Computed values

## ZrSrAs2O8 (space group C2/m), under 12 GPa pressure
GGA-PBEsol results
average volume per atom: 12.3 Å³/atom

## L21 SnPd2Ti
r²SCAN results
mean density of states in a window of roughly ±0.2 eV centred on EF: 0.579 states/eV per atom
⟨vF⟩: 3.711 10⁵ m/s

## ZnAu6Mo (space group P4/mmm)
r2SCAN-L results
remark: doubtful: a missing or small moment may come from starting with too little spin, or none
mean density of states in a window of roughly ±0.2 eV centred on EF: 0.942 states/eV per atom
maximum site-projected spin moment: 0.000 Bohr magnetons

## Sn4CuPd2 (space group R-3m), +1.6% isotropic strain within the (10-10) plane
HSE12 results
average volume per atom: 21.0 Å³/atom

## ZrO2 (space group R-3m)
r²SCAN results
calculated minimum direct energy gap: 4.630 eV
lab value: ZrO2 (monoclinic, P21/c): smallest direct gap 5.3 eV (electron energy loss spectroscopy)

## Ga3In2Bi5 (space group I-4m2)
PET-OMAD-S (machine-learned potential) results
G_VRH: 15.29 GPa
VRH Young's modulus: 40.38 GPa
C11: 60.69 GPa
C12: 20.06 GPa
C13: 31.28 GPa
C33: 50.49 GPa

## RuNb3CN3 (space group Pm), with the lattice vectors of Mo3RuCN3
AM05 results
mean density of states in a window of roughly ±0.2 eV centred on EF: 0.367 states/eV per atom

## CdCu2SiS2Te2 (space group C2), -1% uniaxial strain parallel to [001]
BEEF-vdW results
average volume per atom: 24.3 Å³/atom

## LaCuAl (space group P-62m)
r2SCAN+rVV10+SOC results
average volume per atom: 21.0 Å³/atom

## ZrSn7O16 (space group P1)
r²SCAN results
Γ-point frequency of the computational cell's topmost phonon branch: 745.0 cm-1
E_mix (ref. ZrO2 and SnO2, both Pbca): 6.185 meV per atom

## Cu3Mo (space group P6_3/mmc), with the lattice vectors of MoIr3
HSE results
remark: doubtful: the average over energy may be far from the value at the Fermi level itself, and can even change the other way
mean density of states in a window of roughly ±0.2 eV centred on EF: 0.627 states/eV per atom

## TaGe2 (space group P6_422), with the lattice vectors of TaSi2
r²SCAN results
calculated VBM–CBM gap: 0.00 eV
lab value: unstrained TaGe2 (C40, P6222): band gap 0 eV (a metal, no gap)

## Ga4Ca2SO7 (space group R3m)
r²SCAN results
formation energy per atom: -2.15 eV atom⁻¹

## TaS2 (space group P-3m1), with the lattice vectors of TaSe2
HSE06+D3(BJ) results
mean density of states in a window of roughly ±0.2 eV centred on EF: 0.463 states/eV per atom
⟨vF⟩: 5.908 10⁵ m/s

## PbRhHfLi (space group F-43m)
SCAN results
directionally averaged hole effective mass (harmonic mean): 0.476 m_0

## V2Tl (space group I4/mmm), on the lattice of Nb2Tl
MACE-MPA-0 (machine-learned potential) results
lowest Γ-point phonon frequency excluding acoustic modes (imaginary reported as negative): 68.15 cm-1